HfNbAlC (space group P-3m1, #164), +1.5% uniaxial strain along [0001] by r2SCAN => lattice parameter a 3.174 Å, cell parameter along the c axis 14.33 Å, calculated density 8.247 g/cm3, mean nearest-neighbor separation 2.392 Å, minimum first-shell distance around Hf 2.235 Å, maximum first-shell bond length around hafnium 2.235 Å
GaAl4As5 (space group I-4, #82) by PBE => electron effective mass 0.09 mₑ
WMoS3Se (space group Cm), +6.75% shear strain between [001] and [010] by r2SCAN+D3(BJ) => mean nearest-neighbor separation 2.398 Å, minimum first-shell distance around Mo 2.374 Å, maximum first-shell bond length around molybdenum 2.528 Å
PbCuO2 (space group P4/mmm, #123) by MACE-MPA-0 (machine-learned potential) => G_VRH 37.17 GPa, E_Hill 99.58 GPa, elastic stiffness c11 190.0 GPa, elastic stiffness c12 103.9 GPa, elastic stiffness c13 62.86 GPa, elastic stiffness c33 127.7 GPa
Y3ScCu4 (space group Im-3m, #229), -1% biaxial strain in the (111) plane by r2SCAN => volume per atom 19.6 Å^3/atom
ilmenite-type MnNiO3 (space group R-3, #148) by r2SCAN (remark: not the ground state) => magnetic moment 1.00 μB/atom [measured: saturation moment per atom = 0.14 μB (ilmenite, approximate, per formula unit)]
wurtzite GaN, +2% biaxial strain in the (0001) plane, other dimensions held by PBE (remark: without LO-TO splitting) => top zone-centre optical mode 632 cm^-1 [measured: unstrained GaN (P63mc): highest zone-centre phonon = 692 cm⁻¹ (300 K, inelastic x-ray scattering)]
Si3CO8 (space group P1) by MACE-MPA-0 (machine-learned potential) => volume per atom 14.7 Å^3/atom
NiO (space group R-3m, #166) by rigid-ion Morse (force field) => volume per atom 9.2 Å^3/atom [measured: NiO (Fm-3m): volume = 9.12 Å³/atom (diffraction)]
WMoSe4 (space group Pmmn) by PBE+D3(BJ) => lattice parameter a 3.279 Å, b 12.76 Å, cell parameter along the c axis 5.680 Å, calculated density 8.326 g/cm3, mean nearest-neighbor separation 2.529 Å, minimum first-shell distance around Mo 2.528 Å
ScNbO4 (space group P-4m2, #115) by PBEsol (remark: without LO-TO splitting) => top zone-centre optical mode 659 cm^-1
AgP2SbSe6 (space group C2) by PBE+D3(BJ) => mean Sb-site bond distance (CN = 6) 2.888 Å
NbInBi (space group Cc, #9) by PBE => mean In-site bond distance (CN = 4) 2.996 Å
Mn2CoFeGe2 (space group P-6m2) by PBEsol => enthalpy of formation -0.17 eV/atom
InB7P8 (space group Pmm2, #25) by SCAN => density of electronic states g(E) within roughly 0.4 eV on either side of the Fermi level 0.089 states/eV per atom
PtPd2IrSi4 (space group Pm) by SevenNet-l3i5 (machine-learned potential) => volume per atom 15.0 Å^3/atom
yuanjiangite (AuSn) by PET-MAD-S 1.6 (machine-learned potential) => lowest zone-center optical phonon frequency (negative if imaginary) 47.10 cm^-1
TaSnSe4 (space group P2/m, #10), +4.5% uniaxial strain along [001], other dimensions held by LDA (remark: doubtful: it includes the strain energy of another functional's geometry) => elastic strain energy 22.22 meV atom⁻¹
ScInN2 (space group Cm) by PBE => electron effective mass 0.25 mₑ
beta-LaSc3B4O12, -2% uniaxial strain along [1-100] by PBEsol => lattice parameter a 9.702 Å, cell parameter along the c axis 7.962 Å, calculated density 3.849 g/cm3, mean nearest-neighbor separation 1.531 Å, minimum first-shell distance around O 1.372 Å, maximum first-shell bond length around oxygen 1.385 Å [measured: LaSc3B4O12 (monoclinic, C2/c): density = 3.8 g/cm³ (single crystal, undoped)]
PtPd4 (space group R-3m, #166), +2% uniaxial strain along [0001] by PET-OMat-S (machine-learned potential) => volume per atom 15.5 Å^3/atom
FeCl2 (space group C2/m, #12), +3% biaxial strain in the (001) plane, other dimensions held by PBEsol (remark: not the ground state) => magnetic moment 0.00 μB/atom [measured: unstrained FeCl2 (R-3m): saturation moment per atom = 1.467 μB (single crystal, in a saturating field, 4.2 K, saturation magnetisation above the metamagnetic transition)]
W3MoS8 (space group P-6m2, #187) by PBE+D3(BJ) => volume per atom 17.4 Å^3/atom
La5AlO9 (space group P3m1, #156) by PBE0@PBE => calculated smallest direct gap 4.718 eV
KBiTi2O6 (space group Fm-3m), at 8 GPa by PBE+SOC => volume per atom 11.6 Å^3/atom
CdZnSe2 (space group R3m, #160) by LDA => lowest zone-center optical phonon frequency (negative if imaginary) 36.74 cm^-1
Ga2BAs3 (space group P3m1, #156), +1% biaxial strain in the (0001) plane by PBE (remark: without LO-TO splitting) => top zone-centre optical mode 605 cm^-1
In4SeS3 (space group Pm, #6) by PBE => harmonic mean of the directional hole effective masses 0.330 mₑ
SnGe (space group Pmma), +1.6% uniaxial strain along [100], other dimensions held by PET-OMAD-S (machine-learned potential) => elastic strain energy 1.841 meV atom⁻¹, σ (uniaxial, tension positive) 1.267 GPa
hexagonal BN, -3% uniaxial strain along [1-100], other dimensions held by LDA => calculated band gap 3.49 eV [measured: unstrained BN (hexagonal, P63/mmc): band gap = 5.97 eV (single crystal)]
Heusler LiAg2In by PBE => density of electronic states g(E) within roughly 0.2 eV on either side of the Fermi level 0.289 states/eV per atom, mean magnitude of the group velocity on the Fermi surface 12.15 10⁵ m/s
Li2TaNbO6 (space group Fm-3m, #225) by PBE0@PBE => calculated band gap 4.51 eV